Calculated properties

Task: estimate the r2SCAN+D3(BJ) result for monoclinic FeV2S6 [C2/m] (ε_[010] = -1%, uniaxial).
Answer: longest V bond length in the first coordination shell 2.482 Å and average transverse strain 0.212 %

Q: What does MACE-MPA-0 (machine-learned potential) give for tetragonal BaAuZn2Ge [I4mm] (remark: without LO-TO splitting)?
A: The top zone-centre optical mode is 155 cm-1.

Task: estimate the PET-OMat-S (machine-learned potential) result for orthorhombic Hf2PtSi2 [Immm].
Answer: Hill-averaged shear modulus GH 84.72 GPa, polycrystalline Young's modulus (Hill) 216.4 GPa, ν (Hill average) 0.277, polycrystalline longitudinal elastic wave velocity vl 4.764 km s⁻¹, transverse elastic wave velocity in the polycrystal 2.646 km s⁻¹ and Debye temperature derived from elastic moduli 343.3 K

Task: estimate the DFT (PBEsol) result for monoclinic RuInO4 [P21/c].
Answer: average DOS within approximately ±0.4 eV of the Fermi level 0.596 states/eV per atom, degree of spin polarisation around EF -6.28 % and maximum site-projected spin moment 0.475 Bohr magnetons

Q: What does r2SCAN+D3(BJ) give for C10H6Cl2N2S2 [P-1]?
A: The cell volume per atom is 12 Å³/atom.
In the lab, C10H6Cl2N2S2 (P-1) shows a volume of 12.72 Å³/atom (153 K, diffraction).

Q: What does TPSS give for orthorhombic BaPbSn2O6 [Pmm2] (ε_biax = -4.5% in the (010) plane, all other strains zero) (remark: doubtful)?
A: The hole effective mass (harmonic mean over directions) is 0.897 mₑ.

Task: estimate the DFT (PBEsol) result for CdHfPd2 [Fm-3m].
Answer: calculated band gap 0.0 eV

Q: What does DFT (r2SCAN) give for monoclinic TaNb3AsP3 [Cm] (ε_biax = -4.5% in the (001) plane, all other strains zero)?
A: The average nearest-neighbor distance is 2.464 Å, the distance from tantalum to the closest atom in its first coordination shell is 2.456 Å and the longest Ta bond length in the first coordination shell is 2.535 Å.

Q: What does PBEsol+SOC give for tetragonal Cs2TiClBr5 [I4mm]?
A: The calculated minimum direct band gap is 1.491 eV.

Task: estimate the HSE06+D3(BJ) result for triclinic C6H12AgN2O8 [P-1].
Answer: cell volume per atom 9 Å³/atom

Q: What does DFT (r2SCAN) give for tetragonal SrNbNO2 [I4/mcm]?
A: The incompressibility is 186 GPa.

Q: What does DFT (LDA) give for ScZnAlSn [Pmmm]?
A: The calculated band gap is 0.0 eV.

Q: What does r2SCAN-L give for tetragonal Au2CuIn [I-4m2] (remark: doubtful: it includes the strain energy of another functional's geometry)?
A: The enthalpy of formation is -0.1 eV atom⁻¹.

Task: estimate the MACE-MPA-0 (machine-learned potential) result for cubic ZrCoCu4 [F-43m].
Answer: polycrystalline longitudinal elastic wave velocity vl 5.309 km s⁻¹, transverse elastic wave velocity in the polycrystal 2.765 km s⁻¹ and Debye temperature derived from elastic moduli 389.0 K

Task: estimate the DFT (PBEsol) result for tetragonal Pb3Cd2S5 [I4/mmm] (-0.75% isotropic strain within the (100) plane).
Answer: hole effective mass (harmonic mean over directions) 0.215 mₑ, energy relative to the unstrained structure 0.967 meV atom⁻¹ and avg. in-plane stress (+ = tension) -0.887 GPa

Q: What does DFT (PBEsol) give for rhombohedral SiAl2C [R-3m]?
A: The minimum optical phonon frequency ω_min at the Γ point (imaginary modes negative) is -51.48 cm-1.

Q: What does DFT (r2SCAN) give for cubic CmPt2 [Fd-3m]?
A: The average DOS within approximately ±0.2 eV of the Fermi level is 0.390 states/eV per atom, the degree of spin polarisation around EF is 21.45 % and the maximum site-projected spin moment is 6.587 Bohr magnetons.

Q: What does optB88-vdW+U give for tetragonal Pb2HgSeTe2 [I4/mmm]?
A: The average DOS within approximately ±0.2 eV of the Fermi level is 0.219 states/eV per atom.

Task: estimate the SevenNet-l3i5 (machine-learned potential) result for Sn3Ge12Si [R3m] (+0.8% biaxial strain in the (0001) plane).
Answer: cell volume per atom 26 Å³/atom

Q: What does DFT (PBEsol) give for MgMnCo2 [R-3m] (on the lattice of MgMnRh2) (remark: doubtful)?
A: The single-crystal elastic constant C33 is 148.4 GPa, the single-crystal elastic constant C44 is 40.20 GPa, the maximum site-projected spin moment is 3.189 Bohr magnetons, the ν (Hill average) is 0.215, the polycrystalline longitudinal elastic wave velocity vl is 4.498 km s⁻¹ and the transverse elastic wave velocity in the polycrystal is 2.709 km s⁻¹.

Q: What does DFT (r2SCAN) give for cubic CrRu3 [Pm-3m] (ε_[001] = +1.6%, uniaxial)?
A: The cell volume per atom is 13 Å³/atom.

Q: What does MACE-MPA-0 (machine-learned potential) give for rhombohedral Cd3HgS2Te2 [R3m]?
A: The Hill-averaged shear modulus GH is 13.43 GPa, the polycrystalline Young's modulus (Hill) is 36.16 GPa, the single-crystal elastic constant C11 is 60.71 GPa, the single-crystal elastic constant C12 is 29.03 GPa, the single-crystal elastic constant C13 is 26.59 GPa and the single-crystal elastic constant C33 is 68.39 GPa.

Task: estimate the DFT (LDA) result for Co4Pt5In [P4/mmm].
Answer: magnetic moment per atom 0.9 Bohr magnetons per atom

Task: estimate the r2SCAN+D3(BJ) result for Hf3SSeTe4 [P3m1] (at 8 GPa).
Answer: volume change -15.52 %

Task: estimate the DFT (r2SCAN) result for cubic NbCo2Ir [Fm-3m] (using the NbCo2Al cell parameters).
Answer: calculated band gap 0.0 eV

Q: What does HSE06+D3(BJ) give for monoclinic ZrSn3TeS7 [Pm]?
A: The calculated band gap is 0.0 eV.

Q: What does r2SCAN+D3(BJ) give for orthorhombic VS3 [Cmcm] (at 1 GPa)?
A: The unit-cell parameter a is 3.095 Å, the cell parameter along the b axis is 11.56 Å, the unit-cell parameter c is 7.202 Å, the theoretical density is 3.793 g/cc, the average nearest-neighbor distance is 2.351 Å and the mean distance between the S site and its first-shell neighbors is 2.408 Å.

Task: estimate the DFT (PBEsol) result for hexagonal strontium nickelate [P63/mmc].
Answer: hole effective mass (harmonic mean over directions) 3.222 mₑ

Q: What does sX-LDA give for wurtzite-stannite copper cadmium germanium sulfide (ε_[001] = -1.6%, uniaxial)?
A: The calculated band gap is 1.8 eV.
Measurements on unstrained Cu2CdGeS4 (wurtz-stannite, Pmn21) find a band gap of 2.0 eV (300 K, average or recommended value).

Task: estimate the DFT (LDA) result for orthorhombic HfNiSi2 [Pmn21].
Answer: average DOS within approximately ±0.2 eV of the Fermi level 0.281 states/eV per atom

Q: What does HSE06+D3(BJ) give for monoclinic C6H20Cl2N2O10 [C2/c] (at 6 GPa)?
A: The calculated band gap is 8.2 eV.

Task: estimate the vdW-DF-cx result for IrBr2I2 [Cmmm].
Answer: average DOS within approximately ±0.2 eV of the Fermi level 0.975 states/eV per atom